Simulation summary

| compound | space group | system | theory | remark | result | expt. |
|---|---|---|---|---|---|---|
| the gas-phase dissociative electron attachment e⁻ + SiHMe(OEt) → SiH(OEt) + CH3⁻ | - | - | ωB97M-V//ωB97X-D3(BJ) | not checked against measurements | thermochemical threshold at 0 K 2.07 eV | - |
| cubic ordered Mg0.5Hg0.5 | No. 221 | r2SCAN-relaxed structure | PBEsol + Boltzmann transport with a constant mean free path | not checked against measurements | three-axis-averaged transverse orbital Δρ/ρ(0) at Bℓ = 100 T nm (ℓ the mean free path) 1.7 %; three-axis-averaged transverse orbital Δρ/ρ(0) at Bℓ = 1000 T nm (ℓ the mean free path) 35 %; longitudinal orbital magnetoresistance Δρ/ρ at Bℓ = 100 T nm, averaged over three axes 0.97 %; longitudinal orbital magnetoresistance Δρ/ρ at Bℓ = 1000 T nm, averaged over three axes 21 % | - |
| CH3CCH2 adsorbed on C49 TiSi2(021) with Si termination (a < c < b setting) | - | - | rev-vdW-DF2 | - | sum of net atomic Bader charges over the adsorbate -0.83 e; adsorbate-induced work function change, one adsorbate per 1.36 nm² -0.38 eV; largest harmonic frequency of the adsorbed species 3077 1/cm | - |
| stack of MoSe2, WSe2 and WSe2 (bottom to top) in AbA BcB CbC stacking | - | site letters run upward, cations lowercase and anions uppercase, layers constrained to equal in-plane lattice constants | rev-vdW-DF2 with spin-orbit coupling | not checked against measurements | K-point valence band edge referenced to the upper vacuum level -5.091 eV; share of the VBM partial charge density in layer 1 from the bottom 0.00 %; share of the VBM partial charge density in layer 2 from the bottom 2 %; share of the VBM partial charge density in layer 3 from the bottom 98 %; CBM energy at 0.56 of the distance from Γ to K, referenced to the top-surface vacuum level -4.139 eV; layer-projected weight of the conduction band minimum (CBM) on layer 1 from the bottom 59 % | - |
| Ta-site Si in amorphous Ta4N | - | unweighted average over sites | DFT (r2SCAN) | not checked against measurements; a learned potential made the glass; sites were chosen for an easy hop of the host's atom | solute–vacancy binding energy for an adjacent Ta vacancy (positive = attraction) -0.05 eV; Em (hop into adjacent Ta vacancy) 0.87 eV; activation energy of the vacancy hop relative to that of Ta itself (difference in barriers minus vacancy binding) 0.25 eV | - |
| surface-bound AlH3Br on aluminum-terminated Al3Ta(110) | - | - | rev-vdW-DF2 | - | shortest bond from adsorbate Al to surface Al 2.69 Å; shortest interfacial Al–Ta bond, adsorbate Al to surface Ta 2.72 Å; shortest interfacial Br–Al bond, adsorbate Br to surface Al 2.65 Å; shortest interfacial H–Al bond, adsorbate H to surface Al 1.73 Å; length of the Al–Br bond in the adsorbed state 2.50 Å; longest Al-H bond length in the adsorbate 1.88 Å | - |
| clean GaAs(001) with α-type c(4×4) reconstruction | - | neutral In atom on Ga's site, A = 1.28 nm² per surface cell | r²SCAN+rVV10 | - | average In–host bond length in the topmost atomic layer 2.59 Å; avg. In-host bond length (In in atomic layer 3) 2.62 Å; mean length of the In atom's bonds to the host (in the fifth atomic layer) 2.59 Å; mean length of the In atom's bonds to the host (in the seventh atomic layer) 2.59 Å; mean length of the In atom's bonds to the host (in the ninth atomic layer) 2.58 Å | - |
| STHs (O-O peroxide defect, q = +2) in a-In-Zn-O (In/Zn = 1/1) | - | on atoms within a few Å of an O site at the VBM, initially bonded to Zn (1.90 Å), Zn (1.92 Å) and In (2.13 Å) | hybrid DFT (HSE06) | a learned potential made the glass; not checked against measurements, and a related check on crystals missed; one site in one model; includes a lasting rearrangement of the glass | (2+/0) level's depth below the conduction band minimum 1.23 eV; (2+/0) level relative to the valence band maximum 0.72 eV | - |
| benzotriazole adsorbed on bare RuAl(110) | - | coverage 1.00 per nm², intact | vdW-DF2 | - | closest bonding distance of adsorbate N to surface Ru 2.11 Å | - |
| single gas-phase pair of neutral Ta and Re atoms | - | for the lowest state found, signed by the polarity of the rhenium end | scalar-relativistic r²SCAN | - | dipole moment at R = 0.45 Å 0.15 D; dipole moment at R = 0.5 Å -0.58 D; dipole moment at R = 0.6 Å -0.29 D; dipole moment at R = 0.7 Å -0.53 D; dipole moment at R = 0.8 Å 0.62 D; dipole moment at R = 0.9 Å 0.01 D | - |
| dimerized Si(100)-(2×1) surface saturated with one H atom per dimer atom | - | reaction Si-H* + Ge2H6 → Si-GeH2(GeH3)* + H2, A = 1.18 nm² per cell | ωB97M-V//r²SCAN+rVV10 | r2SCAN+rVV10 missed its lab check on barriers | activation barrier from the adsorbed state 2.90 eV; ΔE‡ relative to the separated reactants 2.40 eV | - |
| the gas-phase dissociative ionization e⁻ + ReOCl2 → ReOCl⁺ + Cl + 2 e⁻ | - | - | ωB97M-V//ωB97X-D3(BJ) | not checked against measurements | thermochemical threshold at 0 K 13.40 eV | - |
| amorphous multicomponent oxide with In, Ga and Zn cations in a mole ratio of 1:1:4 | - | Zn atom (bonded to 4 O; 3.64 Å from the defect) at interstitial H (charge +1; as a hydroxyl; nearest metals Ga at 2.5 Å, Zn at 2.5 Å, Zn at 2.5 Å, Zn at 2.6 Å and Zn at 2.9 Å) | DFT (r2SCAN) | such values missed their lab check; a learned potential made the glass | ⁶⁷Zn NQCC (C_Q) 12.3 MHz; quadrupolar asymmetry 0.24 | - |
| a-SiN:H ([H] = 20 at.%, cell composition Si44N62H26) | - | reaction Si-N + HF → Si-F + H-N of one molecule with one Si-N bond, for one 1.76 Å bond chosen as representative, with 4 N around the Si under attack and 1 H plus 2 Si around the leaving N, at 103° and 121° to the bond | transition-state theory on r²SCAN+rVV10 | not checked against measurements; the glass is a bond-switching model; may be several orders of magnitude too high; the attacked bond doesn't fully break; no tunnelling or back reaction | decadic logarithm of the rate coefficient in s⁻¹ for a molecule in the site neighbouring the bond at 25 °C -0.5; base-10 logarithm of the per-bond reaction rate in s⁻¹ under equilibrium with the gas phase (p = 1 bar, T = 25 °C) -5.9 | - |
| aqueous cleavage of the Si-Si bond of Si(OSiH3)3-SiH3 (a cluster model of silicon under its native oxide) by HF | - | microsolvated by 3 extra waters, 1 mol/L etchant, associative route | LC-ωPBE-D3(BJ)/SMD//B3LYP-D4 | this method missed its lab check | Δ‡G at 25 °C (greatest increase from the reactants or any preceding local minimum) 115.4 kJ/mol; base-10 logarithm of the per-bond Eyring rate in s⁻¹ at 25 °C and an etchant concentration of 1 mol L⁻¹ -7.4 | - |
| N,N'-diisopropylacetamidine adsorbed on bare Cu(111) | - | coverage 0.67 per nm², intact | rev-vdW-DF2 | - | closest bonding distance of adsorbate N to surface Cu 2.11 Å | - |
| Langmuir–Hinshelwood step HCl* + O* → OH* + Cl* on Si-terminated NbSi2(10-12) | - | - | rev-vdW-DF2 | the surface itself rearranges | dTS(Cl-H), breaking bond 1.54 Å; H–O distance in the transition state, forming bond 1.26 Å; ν_imag of the transition state (magnitude, slab frozen) 584 1/cm; net QTAIM charge on the adsorbate in the transition state -1.45 e; change in forward activation energy on including zero-point energy -0.04 eV | - |
| rhombohedral Ni3Mg2P | No. 166 | - | DFT (r2SCAN) | - | lattice parameter a 4.9318 Å; cell length c 10.7685 Å | a = 4.971, c = 10.961 Å (X-ray diffraction) |
| F(ads) on Mo(110) predosed with F to 3.6 atoms per nm² | - | in-plane cell area 1.12 nm² | RPBE//rev-vdW-DF2 | the same calculation in rev-vdW-DF2 missed its lab check on clean surfaces | chemisorption or physisorption energy (negative if bound) -4.77 eV; change in adsorption energy relative to the clean surface (positive = weaker binding) -0.15 eV | - |
| Cu interstitial in a-Hf41Si11N48 | - | relaxation started from the biggest holes in the network, averaged over sites | PBEsol on r²SCAN geometries | not checked against measurements; a learned potential made the glass | dissolution energy relative to bulk Cu 0.48 eV | - |
| amorphous Al2O3 with 7.2×10¹⁴ OH/cm² | - | reaction O-[C4H12NSi]* + MoO2Cl2 → O-MoOCl2(O[C4H12NSi])* at a full inhibitor layer of bis(dimethylamino)dimethylsilane (bound by SiMe2(NMe2)2 + H* → SiC4H12N* + C2H7N; 1.8 per nm²), A = 1.11 nm², P = 10 Pa | transition-state theory on HSE06-D3(BJ)//r²SCAN+rVV10 | not checked against measurements; one patch of a glass that a learned potential made; the product can fall back, so it assumes a further step that takes 1 s; the slab has a lower form; with estimated vibrations | log10 of the net rate per site in s⁻¹ at 250 °C, ignoring competing reactions -9.7; log10 of the net rate per site in s⁻¹ at 400 °C, ignoring competing reactions -6.2; log10 of the net rate per site in s⁻¹ at 550 °C, ignoring competing reactions -7.2 | - |
| the aqueous equilibrium [Mg(H2O)6]²⁺ + C6H4O2²⁻ ⇌ [Mg(C6H4O2)(H2O)4] + 2 H2O | - | ligand, in any protonation state: catecholate | ωB97M-V/C-PCM//B3LYP-D4 with no outer waters | the same calculation in ωB97M-V/SMD missed its lab check | log10 of the complex formation constant at 25 °C 28.9 | - |
| 3C-SiC | No. 216 | Cd-on-Si substitution (Cd_Si) | DD-RSH-CAM | - | zero-phonon transition energy for electron capture by the q = 0 defect 1.23 eV; reorganization energy for electron capture by the q = 0 defect 0.28 eV; average vibrational quantum for electron capture by a centre of charge 0 70 meV; lower bound on the Huang–Rhys factor S for electron capture in charge state 0 4.0; classical ΔEb for nonradiative electron capture at charge 0 0.81 eV; emission peak energy for radiative electron capture in charge state 0 0.95 eV | - |
| monoclinic HfO2 | P21/c | Ru on Hf's site, charge +1, spin 3/2, about C1 symmetry, nucleus: O with 1 Ru at 1.93 Å and 2 Hf at 2.11 Å, 1.93 Å from the atom with the most spin | DD-PBE0 on HSE06 geometries | - | a_iso(¹⁷O) -3.49 MHz; ¹⁷O dipolar hyperfine coupling T (A∥ = a_iso + 2T) -4.79 MHz; quadrupolar coupling constant χ of oxygen-17 -4.94 MHz; net unpaired spin inside the atomic Voronoi polyhedron 0.096 electrons | - |